Simulation summary

- trigonal ordered Sn0.2Si0.8C [#156], at 3 GPa: GFN1-xTB (tight binding) volume 11 Å³/atom
- delta′-NbN: PBE volume 11 Å³/atom [experiment: volume 10.55 Å³/atom (diffraction)]
- tetragonal SrPdO2 [#123]: LDA volume 13 Å³/atom
- monoclinic ordered In1.5Al0.5BN3 [#8]: PBEsol volume 11 Å³/atom
- trigonal Cu2CdSnO4 [#164], at 1 GPa: LDA volume 12 Å³/atom
- Hf2Ti3N5 [C2/m], +1.5% uniaxial strain along [001]: PBE volume 11 Å³/atom
- tetragonal perovskite PbTiO3: PBE volume 14 Å³/atom [experiment: volume 12.68 Å³/atom (298 K, diffraction)]
- hexagonal Mg2Ni [P6222], -2.4% biaxial strain in the (10-10) plane: EAM (force field) volume 19 Å³/atom [experiment: unstrained Mg2Ni (P6222): volume 17.17 Å³/atom (diffraction)]
- tetragonal BiNbO4 [#115]: PBE volume 13 Å³/atom [experiment: BiNbO4 (P-1): volume 13.55 Å³/atom (diffraction)]
- monoclinic InScAl2O6 [#14], +0.5% biaxial strain in the (001) plane: PET-MAD-S 1.6 (machine-learned potential) volume 11 Å³/atom
- PbAl2ZrO6 [R32]: MACE-MPA-0+D3(BJ) (machine-learned potential) volume 11 Å³/atom
- tetragonal TaSbSe5 [#107]: MACE-MPA-0 (machine-learned potential) volume 47 Å³/atom
- orthorhombic Au4In3Sn [#25], -3.6% uniaxial strain along [001]: PBE volume 22 Å³/atom
- monoclinic ordered Ga0.5Al0.5 [#12], +3% biaxial strain in the (001) plane: MACE-MPA-0 (machine-learned potential) volume 18 Å³/atom
- cubic Cs2PdF6 [#225]: PET-OMAD-S (machine-learned potential) volume 20 Å³/atom [experiment: volume 20.25 Å³/atom (diffraction)]
- CdCl2-type NiCl2 [#166], +2% biaxial strain in the (0001) plane: LDA volume 19 Å³/atom [experiment: unstrained NiCl2 (R-3m): volume 20.31 Å³/atom (diffraction)]